compound, symmetry, case, method, remark, result, experiment
Ca2Al2S5, P-3m1, -, rev-vdW-DF2, without LO-TO splitting, highest-frequency Γ mode without LO–TO splitting 570 cm⁻¹, -
C2H6Zn, P21/c, -, CHGNet 0.3.0+D3(BJ) (machine-learned potential), -, volume 8.9 Å^3/atom, "volume = 10.61 Å³/atom (150 K, diffraction)"
Al5N3O3, Pmm2, -, DFT-PBEsol, -, volume 11.4 Å^3/atom, -
C12H24P2Te2, P-1, -, r2SCAN+D3(BJ), "doubtful: the cells may differ in a second way, such as a distortion that only some of them made, so their differences needn't come from the stated change", theoretical VBM–CBM gap 0.00 eV, -
ScGeIO6, P312, -, WC, doubtful: the cell's symmetry or starting geometry may have kept it from a lower structure, theoretical VBM–CBM gap 1.23 eV, -
stannite CuMn2InSe4, -, +0.5% uniaxial strain along [110], vdW-DF-C09, -, theoretical smallest direct gap 0.908 eV, -
Pb2SnC2, Imm2, -, DFT (LDA), -, average DOS within approximately ±0.2 eV of the Fermi level 0.379 states/eV per atom, -
MgPd2Zn, Fm-3m, -, DFT-PBEsol, -, volume 14.5 Å^3/atom, -